First-principles data

At the PET-OMat-S (machine-learned potential) level, Sr2PtAgAs2 (P-6m2) shows a lowest optical phonon at the zone centre (negative if imaginary) of 51.84 cm⁻¹.
According to PET-MAD-S 1.6 (machine-learned potential), TiPdAlAs (Pmn21) has a volume of 17 Å³ per atom.
According to PBE, the point defect Sb_Sn in chalcopyrite zinc tin phosphide (1 of 8 replaced) (remark: doubtful: it includes the strain energy of another functional's geometry) has a substitution energy of 1.2 eV.
According to LDA, HgZn3S4 (Pm) (+2% biaxial strain in the (010) plane ({11-20} of the parent hexagonal lattice)) has a calculated widest gap near the Fermi level of 0.805 eV and a calculated gap between filled and empty levels of 0.805 eV.
At the PBEsol level, Cu3ZrZn2 (P-3m1) (remark: doubtful: the cell and its end members may not have kept one structure) shows an energy of mixing from CuZr and CuZn in the Pm-3m structure of -25.94 meV/atom.
According to MACE-MPA-0 (machine-learned potential), InGa3B2P6 (C2) has a volume of 18 Å³ per atom.
According to PBEsol, monoclinic GaAlO3 has a mean distance from Ga to its 4 nearest neighbours of 1.845 Å.
According to PBEsol, 3R-calcium disilicide has a lattice constant a of 3.811 Å, a lattice constant c of 15.69 Å, a density of 2.430 g/cm³, a mean distance to the nearest neighbour of 2.624 Å and a shortest distance between two atoms of 2.405 Å. Experimentally, it has a = 3.825, c = 15.882 Å (3-layer polytype, powder X-ray diffraction). Experimentally, CaSi2 (C12, R-3m) has a density of 2.5 g/cm³.